C4H8N3O4P (P1): calculated and measured properties

### Volume
| source | value | notes |
|---|---|---|
| HSE06+D3 | 9.447 Å³/atom | calculated |
| MACE-MPA-0+D3(BJ) (machine-learned potential) | 9.968 Å³/atom | calculated |
| r²SCAN+D3(BJ) | 9.256 Å³/atom | calculated |
| rVV10 | 9.304 Å³/atom | calculated |
| r²SCAN+D4 | 9.33 Å³/atom | calculated |
| SevenNet-0+D3(BJ) (machine-learned potential) | 9.608 Å³/atom | calculated |
| experiment | 9.61 Å³/atom | 293 K, diffraction |